Simulation summary

Formula, Space group, Case, Method, Result, observed
CsAgO, I4/mmm, -1% biaxial strain in the (001) plane, DFT-PBE, unit-cell parameter a 10.31 Å; c lattice constant 6.344 Å; volumetric mass density 5.055 g/cm³; mean nearest-neighbour distance 2.379 Å; distance from oxygen to the closest atom in its first coordination shell 2.068 Å; d_max from O to its first coordination shell 2.068 Å, "unstrained CsAgO (I4/mmm): a = 10.243, c = 6.168 Å; unstrained CsAgO (KAgO type, I-4): density 5.1 g/cm³ (directly measured density)"
Mn2AlSb, P21, +0.8% biaxial strain in the (100) plane, DFT-PBE, d_max from Mn to its first coordination shell 3.164 Å; strain component in the direction normal to (100) -0.611 %, -
TiSi2GeO8, P-1, at 12 GPa, DFT-r2SCAN, d_max from Si to its first coordination shell 1.808 Å; relative volume change -3.975 %, -
β-molybdenum digermanide, I4/mmm, "+1% biaxial strain in the (001) plane, other dimensions held", PET-MAD-S 1.6 (machine-learned potential), elastic strain energy 3.740 meV per atom; average in-plane stress (tensile positive) 3.922 GPa, -
Li2ClI, Amm2, -, DFT (LDA), atomic volume 22.5 A^3/atom, -
Si5C3, P-43m, -1.5% biaxial strain in the (001) plane, DFT-PBE, atomic volume 12.5 A^3/atom, -
disilicon dinitride oxide (Si2N2O), Cmc21, "-3% biaxial strain in the (010) plane, other dimensions held", DFT-r2SCAN, wavenumber of the lowest-lying optical phonon at the Brillouin zone centre (negative if imaginary) 212.2 cm^-1, -
Ge3Si, R-3m, +1.5% biaxial strain in the (0001) plane, Tersoff (force field), elastic strain energy 5.791 meV per atom; average in-plane stress (tensile positive) 2.746 GPa, -